First-principles data

## MgY3C (space group Pm-3m, no. 221)
PET-OMAD-S (machine-learned potential) results
incompressibility: 67 GPa

## RhCu2 (space group Immm, no. 71)
GGA-PBEsol results
e-ph coupling constant: 0.244
electronic mean free path ℓ at room temperature: 9.988 nm

## CaMn2P2 (space group P-3m1, no. 164)
r2SCAN+SOC results
DOS near E_F (about ±0.2 eV): 0.665 states/eV per atom
largest local spin magnetic moment μ_spin: 3.025 μB
magnitude of the largest atomic orbital magnetic moment: 0.006 μB
measured: ordered moment = 4.2 μB (for Mn, give or take 0.5, at a low temperature, by neutron diffraction, on a single crystal)

## Hf3RuCd2 (space group P4/mmm)
r2SCAN+D3(BJ) results
atomic volume: 19.3 Å^3/atom

## 2H-tungsten(IV) selenide (space group P6_3/mmc, no. 194), -3% [11-20] uniaxial strain
GFN1-xTB (tight binding) results
E_strained − E_unstrained: 10.38 meV per atom
uniaxial stress (tension positive): -6.165 GPa

## V4WRu (space group Cmmm)
PET-OMat-S (machine-learned potential) results
atomic volume: 13.8 Å^3/atom

## Ta2Pb (space group I4/mmm, no. 139)
M06-SX results
DOS near E_F (about ±0.2 eV): 0.257 states/eV per atom
Fermi-surface average of v_F: 7.948 10⁵ m/s

## MgCd4SeTe4 (space group Imm2, no. 44)
GGA-PBEsol results
remark: without LO-TO splitting
ω_max(Γ): 264 cm-1

## Cs2SeCl4Br2 (space group I4/mmm, no. 139), (001)-plane biaxial strain: +3%, cell clamped out of plane
GGA-PBEsol results
lowest ω_opt(Γ) (< 0 if imaginary): 32.59 cm-1
ε_∞ (isotropic average): 3.569
direction-averaged n(0): 1.889
birefringence Δn (n_e − n_o): 0.099

## carbon (space group Fd-3m, no. 227), -2.4% [111] uniaxial strain
GGA-PBEsol results
atomic volume: 5.5 Å^3/atom
measured: unstrained C (Fd-3m): volume = 5.67 Å³/atom (303 K, diffraction)

## copper aluminum dioxide (space group I-42d, no. 122)
r²SCAN results
E_form: -2.08 eV/atom

## Mg2Al2Se5 (space group P-3m1, no. 164)
r2SCAN+D3(BJ) results
lowest ω_opt(Γ) (< 0 if imaginary): 38.01 cm-1
directionally averaged lattice thermal conductivity κ_L at room temperature: 6.366 W m-1 K-1
phonon thermal conductivity perpendicular to the c-axis at room temperature: 9.018 W m-1 K-1
c-axis lattice thermal conductivity at room temperature: 1.061 W m-1 K-1
κ_l,avg (300 K, no isotope scattering): 6.619 W m-1 K-1

## YScAg2Ge2 (space group P3m1, no. 156)
HSE12s+SOC results
calculated E_g: 0.00 eV

## rhombohedral lithium metaniobate (space group R3c, no. 161), applied [0001]–[1-100] shear of +2.4%
MACE-MPA-0 (machine-learned potential) results
E_strained − E_unstrained: 0.673 meV per atom
tangential stress: 0.811 GPa

## Mg2CdZnSe4 (space group P-4m2, no. 115), +2% biaxial strain parallel to (110)
r2SCANh results
calculated E_g: 2.63 eV

## NbTi5C6 (space group P-3m1, no. 164), +1.5% [0001] uniaxial strain
HISS results
calculated E_g: 0.00 eV

## TaNb4Mo (space group Cmmm, no. 65), +2% [100] uniaxial strain
HSE06 results
DOS near E_F (about ±0.2 eV): 0.941 states/eV per atom
E_strained − E_unstrained: 4.974 meV per atom
uniaxial stress (tension positive): 4.470 GPa

## Sn3Pt2S8Se2 (space group P3m1, no. 156), -1.5% [11-20] uniaxial strain
PET-OMat-S+D3(BJ) (machine-learned potential) results
atomic volume: 20.7 Å^3/atom

## TaRu4Al3 (space group P4/mmm, no. 123)
r²SCAN results
atomic volume: 13.9 Å^3/atom

## AsVO4 (space group I4_1/amd, no. 141)
GGA-PBEsol results
atomic volume: 11.9 Å^3/atom

## Cs3Nb2BiO9 (space group P-3m1, no. 164)
LAK results
remark: doubtful
m_h* (harmonic average over directions): 1.458 m_0

## SrTaIr2Al (space group I-4m2, no. 119)
LDA results
atomic volume: 19.2 Å^3/atom

## InGa2NAs2 (space group Cm, no. 8)
LDA results
DOS near E_F (about ±0.2 eV): 0.082 states/eV per atom

## Zr3B4 (space group Immm)
MACE-MPA-0 (machine-learned potential) results
E_form: -0.82 eV/atom

## BeZn4S4Se (space group Imm2, no. 44)
GGA-PBEsol results
incompressibility: 79 GPa

## V2IrC (space group R3m, no. 160), +0.5% [11-20] uniaxial strain
GGA-PBEsol results
lowest ω_opt(Γ) (< 0 if imaginary): 115.2 cm-1

## Ga2BAs3 (space group I-4m2, no. 119), (001)-plane biaxial strain: +3%, cell clamped out of plane
HSE12 results
calculated E_g: 1.41 eV

## InAl3AsPSb2 (space group Cm)
PBEsol+SOC results
remark: doubtful: it includes the strain energy of another functional's geometry
E_form: -0.19 eV/atom

## α-quartz silicon(IV) oxide (space group P3_221, no. 154), applied [1-100]–[0001] shear of +6.75%
HSE06 results
calculated E_g: 7.54 eV
measured: unstrained SiO2 (quartz, P3121): band gap = 9.0 eV (approximate)

## InAlGa2As4 (space group Cm, no. 8)
r²SCAN results
atomic volume: 24.1 Å^3/atom

## NbPtCu2 (space group P4/mmm)
GGA-PBEsol results
E_form: 0.00 eV/atom

## Y3IrAg2 (space group P-3m1, no. 164)
HSE06 results
calculated E_g: 0.00 eV